DFT results

formula, space group, case, method, remark, calculated energy gap [eV], measured
gahnite (zinc aluminate), -, +1.5% shear strain between [001] and [110], GW (G₀W₀@r2SCAN), -, 6.83, -
hexagonal triiron tetraselenide, P6_3/m, -, HSE, -, 0.00, "Fe3Se4 (C2/m): band gap 0 eV (metallic, no gap)"
Al5Pt4Mn, P4/mmm, -, LDA, -, 0.00, -
Sn2SeTe, -, sheet, GGA-PBEsol, -, 0.55, -
CsCl-type VRu, -, started as CsCl type, GGA-PBEsol, -, 0.00, "band gap 0 eV (CsCl type, a metal, no gap)"
tetragonal C6H8FNTe2, P4_1, -, HSEsol, -, 2.60, -
As4Se2S3, C2/c, -, HSEsol, -, 1.30, -
rhombohedral Ga3AlN3P, R3m, -1.5% biaxial strain in the (0001) plane, B3PW91, -, 1.24, -
tetragonal SrAg2S2, I4_1/amd, -, PBE0, -, 3.75, -
SrCa2Ga4O9, R32, on the lattice of SrCa2In4O9, r²SCAN, -, 1.69, -
monoclinic ordered Mg0.5Zn0.5S0.5Te0.25Se0.25, Pm, -, SOGGA11-X, -, 3.88, -
trigonal Hf2W7, P-3m1, -, LDA (VWN), -, 0.00, -
tetragonal BaPdPb3, I4mm, -, HSE, -, 0.00, -
trigonal HfSnS2Te2, P-3m1, +2% biaxial strain in the (0001) plane, rev-vdW-DF2, -, 0.00, -
orthorhombic In2C3P6, Cmmm, -, HSE12s, -, 0.00, -
Mo3S4Se2, Cm, -, GW (G₀W₀@HSE06), -, 1.47, -
monoclinic Sr2SnS3, C2/c, -, TASK, -, 2.97, -
theta-tantalum nitride, -, -3.6% biaxial strain in the (10-10) plane, HSE03, doubtful, 0.27, "unstrained TaN (ε, hexagonal, P-62m): band gap 0 eV (a metal, no gap)"
triclinic C14H10N4O4, P-1, at 0.5 GPa, DSH, -, 6.39, -
Cd5ZnSTe5, P3m1, -, r2SCANh, -, 1.26, -
NiHgC6N6, Fm-3m, -, HSE, -, 4.55, -
tetragonal Co9ZnGa2, P4/mmm, at 8 GPa, PBEsol+DMFT, -, 0.00, -
orthorhombic NaNCO, Cmcm, on the lattice of AgNCO, evGW0@r2SCAN, -, 8.82, -
rhombohedral ordered PtSi0.25Ge0.75, R3m, on the lattice of Sn4SiGe3, HSE, "doubtful: a control may not isolate what it is meant to, or may not be quite as described", 0.00, -
rhombohedral Ir4Co, R-3m, -, PBEsol+DMFT, -, 0.00, -
tetragonal WTi5Al2, P-4m2, -, BEEF-vdW, -, 0.00, -
monoclinic Sb2AsS2, C2/m, +1.5% biaxial strain in the (100) plane, HSE06+D3, -, 0.82, -
rhombohedral Mn3GaVSe8, R3m, -, PBEsol+DMFT, -, 0.00, -
tetragonal Ti4Ru5Al, P4/mmm, +1.2% uniaxial strain along [100], r²SCAN, -, 0.00, -
PtAu, Cmmm, -, HSE, -, 0.00, "Au0.5Pt0.5 (alloy): band gap 0 eV (metallic, no gap)"
Ba2RuAu, R3m, -, PBEsol+DMFT, -, 0.00, -
CuTiNS, R-3m, -, r²SCAN, -, 0.00, -